Benchmark for chalcopyrite CuAlSe2 (I-42d)

### Lattice constant c
| source | value | notes |
|---|---|---|
| expt. | 10.95 Å | chalcopyrite |
| r²SCAN+D3 | 11 Å | calculated |
| DFT (PBEsol) | 11.04 Å | calculated |
| HSEsol | 10.97 Å | calculated |
| DFT (r2SCAN) | 11.04 Å | calculated |
| DFT (PBE) | 11.16 Å | calculated |
| r²SCAN+rVV10 | 11.01 Å | calculated |
| vdW-DF-cx | 11.05 Å | calculated |
| hybrid DFT (HSE06) | 11.04 Å | calculated |
| DFT (LDA) | 10.94 Å | calculated |
| revPBE+D3 | 10.95 Å | calculated |
| revPBE | 11.22 Å | calculated |
| PBE0 | 11.04 Å | calculated |
| r²SCANh | 11.03 Å | calculated |
| AM05 | 11.04 Å | calculated |

### Volume
| source | value | notes |
|---|---|---|
| expt. | 21.54 Å³/atom | diffraction |
| AFQMC on the volume (with the RPA's size correction) | 21.66 Å³/atom | calculated |
| DFT (LDA) | 20.74 Å³/atom | calculated |
| r²SCAN+D4 | 21.36 Å³/atom | calculated |
| PBEsol+D3 | 21.09 Å³/atom | calculated |
| hybrid DFT (HSE06) | 21.93 Å³/atom | calculated |
| PET-OMat-S+D3(BJ) (machine-learned potential) | 21.3 Å³/atom | calculated |
| PET-MAD-S 1.6 (machine-learned potential) | 21.63 Å³/atom | calculated |
| RPBE | 22.99 Å³/atom | calculated |
| vdW-DF-cx | 21.59 Å³/atom | calculated |
| rev-vdW-DF2 | 21.92 Å³/atom | calculated |
| DFT (PBE) | 22.23 Å³/atom | calculated |
| rVV10 | 22.54 Å³/atom | calculated |
| CHGNet 0.3.0 (machine-learned potential) | 22.25 Å³/atom | calculated |
| r²SCAN+D3(BJ)-ATM | 21.35 Å³/atom | calculated |